Computed values

indium monoarsenide (InAs) (space group P3m1), V<sub>In</sub><sup>0</sup>, 36-atom cell, As-rich by PBEsol => E<sub>f</sub> 2.9 eV
copper silver sulfide (AgCuS) (space group Cmcm), (010) surface plane, 10.1 Å film by vdW-DF-cx => ionization potential (IP) 5.1 eV
InGa<sub>5</sub>P<sub>3</sub>Sb<sub>2</sub>As (space group Pm) by PBEsol => ΔH<sub>mix</sub> relative to InGa<sub>5</sub>P<sub>3</sub>As<sub>3</sub> (Pm) and InGa<sub>5</sub>P<sub>3</sub>Sb<sub>3</sub> (Pm) 3.266 meV/atom
LaSi<sub>2</sub>TaO<sub>8</sub> (space group I-4m2), In<sub>Si</sub> (site 2 of 2), 1 in 6 by PBE => M<sub>tot</sub> per cell 0.999 Bohr magnetons, largest atomic spin magnetic moment 0.163 Bohr magnetons
hexagonal vanadium disilicide, (0001) surface plane, 4.2 Å film by PBEsol => computed band gap E<sub>g</sub> 0.0 eV [lab value: bulk VSi2 (P6222): band gap 0 eV (a metal, no gap)]
Pb4TeSSe2 (space group I4/mmm), (100) surface, 12.3 Å film by PBEsol => ionization potential (IP) 4.3 eV
ordered Sn<sub>0.5</sub>Ge<sub>0.5</sub>Te (space group Cm), (010) surface plane, 8.5 Å film by revPBE (remark: doubtful: it includes the strain energy of another functional's geometry) => surface energy 0.1 J/m^2
LiF (space group Fm-3m), neutral O interstitial, 32-atom cell by HSE06@PBE => computed gap between the highest occupied and lowest unoccupied levels 6.626 eV
kyawthuite (bismuth antimonate), V<sub>O</sub><sup>0</sup> (3-fold site), 36-atom cell by r²SCAN => mean radial displacement of the defect's first coordination shell (positive outward) 0.108 Å, max. displacement of host atoms 0.440 Å
TiPtSi2 (space group Pmn21), (100) surface, 8.1 Å film by LDA => DOS near E<sub>F</sub> (about ±0.2 eV) 0.490 states/eV per atom
AlNbTe<sub>4</sub> (space group P2/m), ultrathin sheet, 1 layer by SCAN (remark: doubtful) => DOS near E<sub>F</sub> (about ±0.2 eV) 0.283 states/eV per atom
beta-trigermanium tetranitride, (0001) surface plane, 7.7 Å film by LDA => electron affinity (EA) 5.4 eV
IrCoGeSi (space group P2<sub>1</sub>), (100) surface plane, 13.8 Å film by PBEsol => electron work function 4.6 eV
jacutingaite (Pt<sub>2</sub>HgSe<sub>3</sub>) by r²SCAN => DOS near E<sub>F</sub> (about ±0.4 eV) 0.162 states/eV per atom
BiSbSTe<sub>2</sub> (space group C2/m) by PBE => directionally averaged hole effective mass (harmonic mean) 0.423 mₑ
ordered Bi<sub>2</sub>S<sub>1.5</sub>Te<sub>1.5</sub> (space group Cm) by PBE0@PBE => computed largest gap near E<sub>F</sub> 1.029 eV, computed gap between the highest occupied and lowest unoccupied levels 1.029 eV [lab value: Bi2S1.5Te1.5 (alloy, R-3m): band gap 0.2 eV (ARPES at 10-80 K)]
GeGa<sub>2</sub>Te<sub>4</sub>, ultrathin sheet by PBE => DOS near E<sub>F</sub> (about ±0.4 eV) 0.266 states/eV per atom
zirconium orthogermanate (ZrGeO<sub>4</sub>) (space group Cmmm) by PBEsol (remark: without LO-TO splitting) => highest optical phonon frequency at Γ 781 1/cm [lab value: ZrGeO4 (I41/a): highest zone-centre phonon 802 cm⁻¹ (powder, Raman spectroscopy)]
Hg<sub>2</sub>ZnSTe<sub>2</sub> (space group Imm2) by Stillinger-Weber (force field) => G<sub>VRH</sub> 16.78 GPa, Young's modulus (Voigt–Reuss–Hill average) 45.70 GPa, ν<sub>VRH</sub> 0.362, polycrystalline longitudinal elastic wave velocity v<sub>l</sub> 3.256 km/s, v<sub>t</sub> (polycrystal) 1.516 km/s, elastic-constant Debye temperature T<sub>D</sub> 166.2 K
MoSTe (space group R3m) by HSE06@PBE => computed band gap E<sub>g</sub> 0.7 eV
BaSnGe<sub>2</sub> (space group Cmcm), (001) surface plane, 5.2 Å film by LDA => computed band gap E<sub>g</sub> 0.0 eV
spherocobaltite (cobaltous carbonate), V<sub>Co</sub><sup>0</sup>, 30-atom cell by PBEsol (remark: not the ground state; doubtful) => M<sub>tot</sub> per cell 9 Bohr magnetons
disilver sulfide (Ag<sub>2</sub>S) (space group Cmcm), Ag<sub>i</sub><sup>0</sup>, under -1% of biaxial strain in the (001) plane, 24-atom cell, S-rich by PBE+D3(BJ) (remark: doubtful: it includes the strain energy of another functional's geometry) => E<sub>f</sub> 0.4 eV
CuCoAl<sub>2</sub> (space group P4/mmm), Cu<sub>Al</sub><sup>0</sup>, 32-atom cell, from the pure elements by PET-OMat-S (machine-learned potential) => E<sub>f</sub> 0.8 eV